{"formula": "Rh2PdAuNi4Ge4", "sg": "I4mm, tetragonal", "case": "+1.6% biaxial strain parallel to (001)", "xc": "r2SCAN", "lattice constant a [Å]": 5.173, "lattice constant c [Å]": 12.26, "density [g/cm³]": 10.47, "mean distance to the nearest neighbour [Å]": 2.384, "shortest distance from Ge to its first shell of neighbours [Å]": 2.346, "longest distance from Ge to its first shell of neighbours [Å]": 2.690}
{"formula": "SrCaAsCl", "sg": "R3m, rhombohedral", "xc": "r2SCAN", "lattice constant a [Å]": 4.399, "lattice constant c [Å]": 20.82, "density [g/cm³]": 3.400, "mean distance to the nearest neighbour [Å]": 3.006}
{"formula": "MgZn3Se2Te2", "sg": "P3m1, trigonal", "xc": "HSE06", "lattice constant a [Å]": 4.226, "lattice constant c [Å]": 14.01, "density [g/cm³]": 4.856, "mean distance to the nearest neighbour [Å]": 2.553, "shortest distance from Te to its first shell of neighbours [Å]": 2.630, "longest distance from Te to its first shell of neighbours [Å]": 2.793}
{"formula": "Al6BP7", "sg": "R3m, rhombohedral", "xc": "r2SCAN", "lattice constant a [Å]": 3.790, "lattice constant c [Å]": 65.39, "density [g/cm³]": 2.386, "mean distance to the nearest neighbour [Å]": 2.284}
{"formula": "V2B3", "sg": "Cmcm, orthorhombic", "case": "+2% [100] uniaxial strain", "xc": "r2SCAN", "lattice constant a [Å]": 3.082, "lattice constant b [Å]": 18.28, "lattice constant c [Å]": 2.959, "density [g/cm³]": 5.351, "mean distance to the nearest neighbour [Å]": 1.941, "shortest distance from V to its first shell of neighbours [Å]": 2.214, "measured": "V2B3 (Cmcm): a = 3.06, b = 18.429, c = 2.984 Å (diffraction, on the paper's own axes)"}
{"formula": "WPd2", "sg": "Immm, orthorhombic", "case": "+1% biaxial strain parallel to (001)", "xc": "r2SCAN", "lattice constant a [Å]": 2.780, "lattice constant b [Å]": 3.979, "lattice constant c [Å]": 8.149, "density [g/cm³]": 14.62, "mean distance to the nearest neighbour [Å]": 2.708, "shortest distance from Pd to its first shell of neighbours [Å]": 2.700}
{"formula": "Hf3PtSe8", "sg": "P-3m1, trigonal", "case": "+1.6% biaxial strain parallel to (0001)", "xc": "r2SCAN+D3(BJ)", "lattice constant a [Å]": 3.797, "lattice constant c [Å]": 23.86, "density [g/cm³]": 7.592, "mean distance to the nearest neighbour [Å]": 2.640, "shortest distance from Pt to its first shell of neighbours [Å]": 2.529, "longest distance from Pt to its first shell of neighbours [Å]": 2.529}
{"formula": "VAu", "sg": "P4/mmm, tetragonal", "xc": "r2SCAN", "lattice constant a [Å]": 2.715, "lattice constant c [Å]": 4.117, "density [g/cm³]": 13.57, "mean distance to the nearest neighbour [Å]": 2.715, "mean distance from V to its 12 nearest neighbours [Å]": 2.781}
{"formula": "La2Y2O4TeSe", "sg": "Amm2", "xc": "r2SCAN", "lattice constant a [Å]": 5.622, "lattice constant b [Å]": 5.622, "lattice constant c [Å]": 12.68, "density [g/cm³]": 6.018, "mean distance to the nearest neighbour [Å]": 2.505, "shortest distance from Y to its first shell of neighbours [Å]": 2.244}
{"formula": "HfZr2", "sg": "P6/mmm, hexagonal", "case": "-1% biaxial strain parallel to (0001)", "xc": "r2SCAN", "lattice constant a [Å]": 4.959, "lattice constant c [Å]": 3.139, "density [g/cm³]": 8.966, "mean distance to the nearest neighbour [Å]": 2.955, "shortest distance from Zr to its first shell of neighbours [Å]": 2.863, "longest distance from Zr to its first shell of neighbours [Å]": 3.265}
{"formula": "2H-gallium monophosphide", "xc": "r2SCAN", "lattice constant a [Å]": 3.842, "lattice constant c [Å]": 6.337, "density [g/cm³]": 4.128, "mean distance to the nearest neighbour [Å]": 2.358, "mean distance from P to its 4 nearest neighbours [Å]": 2.361, "measured": "GaP (P63mc): a = 3.839, c = 6.34 Å (nanostructure, powder X-ray diffraction); GaP (zincblende, F-43m): density = 4.13 g/cm³ (300 K)"}
{"formula": "YWN3", "sg": "Cmcm", "xc": "r2SCAN", "lattice constant a [Å]": 3.435, "lattice constant b [Å]": 13.16, "lattice constant c [Å]": 6.029, "density [g/cm³]": 7.670, "mean distance to the nearest neighbour [Å]": 1.954, "mean distance from Y to its 7 nearest neighbours [Å]": 2.424}
{"formula": "elemental nitrogen", "sg": "C2/c, monoclinic", "case": "P = 4 GPa", "xc": "rVV10", "lattice constant a [Å]": 5.549, "lattice constant b [Å]": 3.482, "lattice constant c [Å]": 6.363, "density [g/cm³]": 1.629, "mean distance to the nearest neighbour [Å]": 1.103, "shortest distance from N to its first shell of neighbours [Å]": 1.103, "measured": "N (solid) at ambient pressure: density = 1.03 g/cm³ (solidified gas)"}
{"formula": "CrFe4Pd", "sg": "F-43m", "xc": "r2SCAN", "lattice constant a [Å]": 6.848, "density [g/cm³]": 7.896, "mean distance to the nearest neighbour [Å]": 2.551}
{"formula": "molybdenum monoarsenide", "sg": "P-6m2, hexagonal", "case": "-1% [0001] uniaxial strain", "xc": "r2SCAN", "lattice constant a [Å]": 3.362, "lattice constant c [Å]": 3.290, "density [g/cm³]": 8.812, "mean distance to the nearest neighbour [Å]": 2.544, "shortest distance from As to its first shell of neighbours [Å]": 2.544, "longest distance from As to its first shell of neighbours [Å]": 2.544}
{"formula": "Pt2Mo-type MoNi2", "xc": "r2SCAN", "lattice constant a [Å]": 2.595, "lattice constant b [Å]": 3.642, "lattice constant c [Å]": 7.644, "density [g/cm³]": 9.808, "mean distance to the nearest neighbour [Å]": 2.525}
{"formula": "CuPt-ordered InAlP2", "sg": "R3m", "case": "at 2 GPa", "xc": "r2SCAN", "lattice constant a [Å]": 3.985, "lattice constant c [Å]": 19.57, "density [g/cm³]": 3.771, "mean distance to the nearest neighbour [Å]": 2.392, "shortest distance from P to its first shell of neighbours [Å]": 2.337, "longest distance from P to its first shell of neighbours [Å]": 2.536}
{"formula": "zincblende gallium(III) antimonide", "case": "P = 4.5 GPa", "xc": "r2SCAN", "lattice constant a [Å]": 5.990, "density [g/cm³]": 5.918, "mean distance to the nearest neighbour [Å]": 2.594, "shortest distance from Ga to its first shell of neighbours [Å]": 2.594, "longest distance from Ga to its first shell of neighbours [Å]": 2.594, "change in volume [%]": -6.851, "measured": "GaSb (F-43m) at ambient pressure: a = 6.09 Å (single crystal, 300 K); GaSb (zincblende, F-43m) at ambient pressure: density = 5.614 g/cm³"}
{"formula": "rock-salt MgSe", "sg": "Fm-3m", "case": "-2% uniaxial strain along [111]", "xc": "r2SCAN", "lattice constant a [Å]": 5.444, "density [g/cm³]": 4.254, "mean distance to the nearest neighbour [Å]": 2.722, "shortest distance from Mg to its first shell of neighbours [Å]": 2.722, "longest distance from Mg to its first shell of neighbours [Å]": 2.722, "mean transverse strain [%]": 0.439, "measured": "unstrained MgSe (rock salt, Fm-3m): density = 4.2 g/cm³; unstrained MgSe (rock-salt, Fm-3m): a = 5.45 Å (298 K)"}
{"formula": "Ca3Tl3SeS2Cl3", "sg": "Cm, monoclinic", "case": "-1% [100] uniaxial strain", "xc": "r2SCAN+rVV10", "lattice constant a [Å]": 6.989, "lattice constant b [Å]": 12.26, "lattice constant c [Å]": 8.166, "density [g/cm³]": 4.867, "mean distance to the nearest neighbour [Å]": 2.837, "shortest distance from Se to its first shell of neighbours [Å]": 2.905}
{"formula": "In5P3AsSb", "sg": "Cm, monoclinic", "xc": "r2SCAN", "lattice constant a [Å]": 14.23, "lattice constant b [Å]": 4.295, "lattice constant c [Å]": 10.53, "density [g/cm³]": 5.125, "mean distance to the nearest neighbour [Å]": 2.596, "β of the conventional cell [°]": 119.5}
{"formula": "ordered GaSe0.75S1.25", "sg": "P1, triclinic", "case": "-1.2% biaxial strain parallel to (001)", "xc": "r2SCAN", "lattice constant a [Å]": 6.427, "lattice constant b [Å]": 7.240, "lattice constant c [Å]": 7.516, "density [g/cm³]": 3.914, "mean distance to the nearest neighbour [Å]": 2.266, "shortest distance from Ga to its first shell of neighbours [Å]": 2.188}
{"formula": "scandium dioxide", "sg": "C2/m, monoclinic", "xc": "r2SCAN", "lattice constant a [Å]": 6.569, "lattice constant b [Å]": 3.368, "lattice constant c [Å]": 5.745, "density [g/cm³]": 4.042, "mean distance to the nearest neighbour [Å]": 1.890, "mean distance from O to its nearest neighbour [Å]": 1.779}
{"formula": "CuAlSn2O6", "sg": "R3, rhombohedral", "case": "P = 16 GPa", "xc": "r2SCAN", "lattice constant a [Å]": 5.159, "lattice constant c [Å]": 13.11, "density [g/cm³]": 6.988, "mean distance to the nearest neighbour [Å]": 1.920, "shortest distance from O to its first shell of neighbours [Å]": 1.858, "longest distance from O to its first shell of neighbours [Å]": 2.118}
{"formula": "Mn2RhB2", "sg": "Cmmm, orthorhombic", "xc": "r2SCAN", "lattice constant a [Å]": 2.976, "lattice constant b [Å]": 10.94, "lattice constant c [Å]": 3.075, "density [g/cm³]": 7.775, "mean distance to the nearest neighbour [Å]": 2.057}
{"formula": "WGeSi", "sg": "P4/mmm", "xc": "r2SCAN", "lattice constant a [Å]": 3.268, "lattice constant c [Å]": 7.993, "density [g/cm³]": 11.07, "mean distance to the nearest neighbour [Å]": 2.624}
{"formula": "Ba2RuZnO6", "sg": "Fm-3m, cubic", "case": "+1% [111] uniaxial strain", "xc": "r2SCAN", "remark": "not the ground state", "lattice constant a [Å]": 8.081, "density [g/cm³]": 6.760, "mean distance to the nearest neighbour [Å]": 2.131, "shortest distance from O to its first shell of neighbours [Å]": 1.929, "longest distance from O to its first shell of neighbours [Å]": 2.111, "mean transverse strain [%]": -0.247}
{"formula": "Co2HfSi2", "sg": "I4/mmm, tetragonal", "xc": "r2SCAN", "lattice constant a [Å]": 3.698, "lattice constant c [Å]": 9.554, "density [g/cm³]": 8.960, "mean distance to the nearest neighbour [Å]": 2.347, "shortest distance from Co to its first shell of neighbours [Å]": 2.218, "longest distance from Co to its first shell of neighbours [Å]": 2.218}
{"formula": "Rh2In2Sn", "sg": "P-3m1, trigonal", "xc": "r2SCAN", "lattice constant a [Å]": 4.459, "lattice constant c [Å]": 5.551, "density [g/cm³]": 9.628, "mean distance to the nearest neighbour [Å]": 2.718}
{"formula": "trigonal barium silicide", "xc": "r2SCAN", "lattice constant a [Å]": 4.057, "lattice constant c [Å]": 5.378, "density [g/cm³]": 4.191, "mean distance to the nearest neighbour [Å]": 2.733, "shortest distance from Ba to its first shell of neighbours [Å]": 3.313, "longest distance from Ba to its first shell of neighbours [Å]": 3.313, "measured": "a = 4.047, c = 5.33 Å (high-pressure form, EuGe2 type, X-ray diffraction), density = 4.26 g/cm³ (high-pressure form, EuGe2 type)"}
{"formula": "AlB2N3", "sg": "P3m1, trigonal", "case": "+0.5% [11-20] uniaxial strain", "xc": "r2SCAN", "lattice constant a [Å]": 2.753, "lattice constant c [Å]": 6.760, "density [g/cm³]": 3.381, "mean distance to the nearest neighbour [Å]": 1.592, "shortest distance from N to its first shell of neighbours [Å]": 1.522, "mean transverse strain [%]": -0.094}
{"formula": "BaIr", "sg": "R-3m", "case": "at 2 GPa", "xc": "r2SCAN", "lattice constant a [Å]": 4.349, "mean distance to the nearest neighbour [Å]": 2.898, "shortest distance from Ir to its first shell of neighbours [Å]": 2.511, "longest distance from Ir to its first shell of neighbours [Å]": 2.511, "change in volume [%]": -8.975}